DFT results

When MgIr2 (P63/mmc) is measured, the volume is 16.17 Å³/atom (diffraction). MgIr$_{2}$ (P6$_{3}$/mmc) was studied in DFT-r2SCAN, where its average volume per atom equals 16.1 Å^3/atom. Within r²SCAN0, of the electrons alone, at long wavelengths, LiMgGaF$_{6}$ (P4$_{2}$nm) is found to have a birefringence of 0.016 and a refractive index of 1.411. Within Boltzmann equation in PET-MAD, on a structure that the potential relaxed and DFT didn't, ZnSnF6 (R-3) (temperature: 300) is found to have a relative weight of the Wigner coherence term in κ$_{lat}$ at room temperature (BTE with an ML interatomic potential) of 7.41 %, a four-phonon scattering fraction for heat-carrying phonons at room temperature (BTE, MLIP) of 12.4 %, a phonon mean-free-path at a normalised accumulated thermal conductivity of 0.5 at room temperature (Peierls–Boltzmann equation, ML interatomic potential) of 14.1 nm, a κ$_{L}$ along a at room temperature (MLIP, BTE) of 4.31 W/(m·K), a lattice thermal conductivity κ$_{b}$ at room temperature from BTE calculations with an ML potential of 4.31 W/(m·K) and a phonon thermal conductivity along the c axis at room temperature from the BTE with an ML potential of 6.00 W/(m·K). Pt$_{5}$ZnGe (P4/mmm) was studied in DFT-r2SCAN, where its E$_{form}$ equals -0.38 eV per atom. CuAlTe$_{2}$ (I$\bar{4}$2d) (temperature: 600, bands: hse06, doping: 19) was studied in Boltzmann transport with scattering in proportion to the density of states (r²SCAN's bands fitted to HSE06's, with spin-orbit coupling), where its Seebeck coefficient at 600 K and an electron concentration of 10¹⁹ cm⁻³ (scattering rate proportional to the DOS) equals -165 uV/K and its Seebeck coefficient at 600 K and a hole concentration of 10¹⁹ cm⁻³ (scattering rate proportional to the DOS) equals 273 uV/K. SrLaEuNbO$_{6}$($\bar{1}$12) surface (P$\bar{1}$) was studied in DFT-r2SCAN, where its ionisation energy equals 2.20 eV. fergusonite PrNbO$_{4}$ was studied in DFT-HSE06 (remark: 4f levels left out), where its theoretical E$_{gap}$ equals 5.40 eV. As measured, TlI (Cmcm) has a band gap of 2.8 eV. CsCl-type TlI was studied in PBE0, where its theoretical E$_{gap}$ equals 3.04 eV. ZrW$_{4}$O$_{12}$(110) surface (I4/mmm) was studied in r²SCAN+rVV10, where its γ$_{surf}$ equals 1.63 J/m2. AcHgTl (P63mc) was studied in r²SCAN+rVV10, where its theoretical E$_{gap}$ equals 0.00 eV. AgHg$_{2}$BS$_{4}$(110) surface (Pmn2$_{1}$) was studied in DFT-r2SCAN, where its γ$_{surf}$ equals 0.19 J/m2. RbAgPS$_{3}$ (C2/m) was studied in DFT-r2SCAN, where its calculated density equals 3.39 g cm⁻³, its decomposition energy ΔE$_{d}$ (compound minus competing phases) equals -13 meV atom⁻¹ and its cohesive energy (E$_{coh}$) equals 3.35 eV per atom.